First-principles data

| Crystal | Symmetry | System | Theory | Result | lab value |
|---|---|---|---|---|---|
| (110) Zr5Te4 surface | I4/m | slab: large | BEEF-vdW, on RPBE's structures | adsorption energy of H by BEEF-vdW -0.52 eV; adsorption energy of N by BEEF-vdW -2.41 eV; adsorption energy of H less that of N by BEEF-vdW 1.89 eV | - |
| Ti2HfO6 | P42/mnm | - | DFT-r2SCAN | density 6.16 g/cm³; energy above competing phases 41 meV/atom; cohesive energy 7.09 eV/atom | - |
| strontium yttrium oxide | Fd-3m | non-spin-polarized | r2SCAN+rVV10 | volume 16.6 Å³/atom | SrY2O4 (Pnma): volume = 14.58 Å³/atom (diffraction) |
| SnAl16Mg7Ge8N32 | I-42m | - | r2SCANh | energy of formation -1.06 eV/atom | - |